Computed values

r²SCAN run on SrRh₂Ga intermetallic [No. 166] finished: formation energy per atom = -0.59 eV/atom
r2SCAN+U run on Ag2NiSnF8 [P2/m] finished: E_hull = 80 meV per atom, crystal density = 5.05 g/cm³, heat of formation with spin-orbit effects included = -2.054 eV/atom
r²SCAN run on Mg₆IrPt₅ intermetallic [No. 65] finished: imaginary part of the interband dielectric function at 3 eV = 9.2, imaginary part of the interband dielectric function at 5 eV = 5.1
r²SCAN run on YNiAuSi₂ (yttrium nickel gold silicide) [No. 119] finished: volume-normalised absorption cross-section of a small spherical particle in water over 400–700 nm = 15 μm²/μm³, volume-normalised absorption cross-section of a small spherical particle in water over 700–1350 nm = 7.9 μm²/μm³
r²SCAN run on ordered Ta₀.₇₅Nb₀.₂₅V₂ [No. 156] finished: formation energy per atom = -0.12 eV/atom
r2SCAN+rVV10 run on CsNaNpTe3 [P21/m] finished: E_hull = 98 meV per atom, cohesion energy = 3.55 eV/atom, crystal density = 5.46 g/cm³, heat of formation with spin-orbit effects included = -1.153 eV/atom
r²SCAN run on Fe₅Co₆Si (iron cobalt silicide) [No. 71] finished: intraband plasma frequency = 5.30 eV, Fermi-surface rms average of v_F = 6.49 ×10⁵ m/s, λ × ρ_0 = 13.5 ×10⁻¹⁶ Ω m², lowest Drude plasma frequency = 4.80 eV, maximum plasma energy ħω_p = 5.64 eV, electrical resistivity times electron mean free path (ρ·λ) for transport along the best axis = 12.1 ×10⁻¹⁶ Ω m²
r²SCAN run on NiRuCuGe (nickel ruthenium copper germanide) [No. 216] finished: mean Bader charge on nickel atoms = -0.02 e, mean Bader charge on ruthenium atoms = -0.39 e, mean Bader charge on copper atoms = 0.15 e, mean Bader charge on germanium atoms = 0.25 e
HSE run on Ba₂Ag₃US₆ (barium silver uranium sulfide) [No. 12] finished: theoretical E_gap = 1.97 eV
r²SCAN run on BaPdAu₂ intermetallic [No. 166] finished: number of 5p electrons per barium atom in filled states = 6.0, band center ε_5p − E_F of occupied Ba states = -13.85 eV, number of 4d electrons per palladium atom in filled states = 9.5, band center ε_4d − E_F of occupied Pd states = -2.24 eV, number of 5d electrons per gold atom in filled states = 9.8, band center ε_5d − E_F of occupied Au states = -4.40 eV
r²SCAN run on Li₂PaTiS₄ (lithium protactinium titanium sulfide) [No. 10] finished: formation energy per atom = -1.69 eV/atom
r²SCAN run on NdCo₁₂B₆ (neodymium cobalt boride) [No. 166] (remark: metallic, and in good metals electrons carry most of the heat) finished: B/G ratio = 1.75, longitudinal acoustic velocity = 6.81 km s⁻¹, transverse elastic wave velocity v_t = 3.88 km s⁻¹, mean sound velocity v_m = 4.31 km s⁻¹, Debye temperature T_D = 598 K, κ_L,min = 1.8 W/mK
r2SCAN+rVV10 run on As2Se3 [P21/m] finished: elastic shear modulus = 19.6 GPa, elastic modulus (E) = 48.0 GPa, lateral contraction ratio ν = 0.23, crystal density = 5.37 g/cm³, bulk modulus −V(∂P/∂V) = 23.5 GPa, universal anisotropy index (5G_V/G_R + K_V/K_R − 6) = 2.3 [measured: As2Se3 (amorphous): shear modulus 7.1 GPa (ultrasonic sound velocity), Poisson's ratio 0.29, density 4.62 g/cm³ (290 K), bulk modulus 14.37 GPa (298 K, adiabatic); As2Se3 (amorphous, glass): Young's modulus 18.3 GPa]
r2SCAN+rVV10 run on sodium tetrachloroiodate [No. 15] finished: electron effective mass m* (in-plane) = 2.1 m0, electron effective mass for density of states calculations = 3.8 m0, effective density of states in the conduction band at room temperature = 1.9e+20 cm^-3, energy offset of the second conduction band from the first = 0.00 eV, effective mass (holes) = 11 m0, in-plane hole effective mass m*_h,∥ = 11 m0
r²SCAN run on Sr₂Ni₃IrAs₄ (strontium nickel iridium arsenide) [No. 115] finished: net magnetic moment μ = 0.00 Bohr magnetons per atom
HSE run on Na₃Yb₂(BO₃)₃ [No. 38] finished: theoretical E_gap = 4.00 eV
r²SCAN run on La₂NiAgZn intermetallic [No. 11] finished: number of 5d electrons per lanthanum atom in filled states = 2.4, band center ε_5d − E_F of occupied La states = -1.85 eV, number of 4f electrons per lanthanum atom in filled states = 0.2, band center ε_4f − E_F of occupied La states = -1.54 eV, number of 3d electrons per nickel atom in filled states = 8.8, band center ε_3d − E_F of occupied Ni states = -1.95 eV
r²SCAN run on SrPd4CuIn2 [R-3m] finished: V_zz at the Sr nucleus = -5.77 ×10²¹ V/m², η_Q(Sr) = 0.00, magnitude of C_Q(Sr) = 42.6 MHz, frequency of the uppermost Sr NQR line = 7.10 MHz, V_zz at the Cu nucleus = -1.61 ×10²¹ V/m², η_Q(Cu) = 0.00
r²SCAN run on ZrTi₂Ni₂Pd₂As₄ [No. 6] finished: ρλ along the worst axis = 140 ×10⁻¹⁶ Ω m²
r²SCAN run on Ca₁₀Sn₆F (calcium tin fluoride) [No. 121] finished: formation energy per atom = -1.07 eV/atom
r²SCAN run on Li₄CuPu₃S₈ (lithium copper plutonium sulfide) [No. 166] finished: volume = 19.8 Å3/atom
r2SCAN+rVV10 run on Ba2TeSe [R-3m] finished: E_hull = 12 meV per atom, cohesion energy = 4.66 eV/atom, crystal density = 5.06 g/cm³, heat of formation with spin-orbit effects included = -2.239 eV/atom
r²SCAN run on CaMg₆Ga intermetallic [No. 38] finished: intraband plasma frequency = 4.69 eV, Fermi-surface rms average of v_F = 6.98 ×10⁵ m/s, λ × ρ_0 = 16.5 ×10⁻¹⁶ Ω m², lowest Drude plasma frequency = 4.08 eV, maximum plasma energy ħω_p = 5.39 eV, electrical resistivity times electron mean free path (ρ·λ) for transport along the best axis = 13.5 ×10⁻¹⁶ Ω m²
r²SCAN run on BaPd6Sb4 [P-6m2] finished: volume = 20.3 Å3/atom
r²SCAN run on La₃Zn₃In₂ intermetallic [No. 63] finished: bulk elastic modulus = 53 GPa
r2SCAN+rVV10 run on AlPTe₄ [No. 112] finished: electron band mass = 0.50 m0
r2SCAN+rVV10 run on CsZnGaAs2 [C2/m] finished: first-neighbor distance r(Zn–As) = 2.47 Å, first-neighbor distance r(Ga–As) = 2.48 Å, first-neighbor distance r(Cs–As) = 3.61 Å
r²SCAN run on yttrium monoselenide [No. 194] finished: volume = 24.1 Å3/atom [measured: YSe (Fm-3m): volume 23.76 Å³/atom (diffraction)]
r2SCAN+U run on Sr₃LaFe₂Ta₂O₁₂ [No. 1] finished: elastic stiffness constant C45 = -1.1 GPa, elastic stiffness constant C46 = -1.9 GPa, elastic stiffness constant C56 = 0.1 GPa
r²SCAN run on ScZrCu₂ intermetallic [No. 63] finished: Sc 3d partial density of states at the Fermi level per eV per Sc atom = 0.66, Zr 4d partial density of states at the Fermi level per eV per Zr atom = 1.05, Cu 3d partial density of states at the Fermi level per eV per Cu atom = 0.092
r²SCAN run on La₂Pd₃As (lanthanum palladium arsenide) [No. 69] finished: mean interband ε″ (800–2500 nm) = 27
r2SCAN+U+rVV10 run on W₂NI₈ [No. 2] finished: net magnetic moment μ = 0.09 Bohr magnetons per atom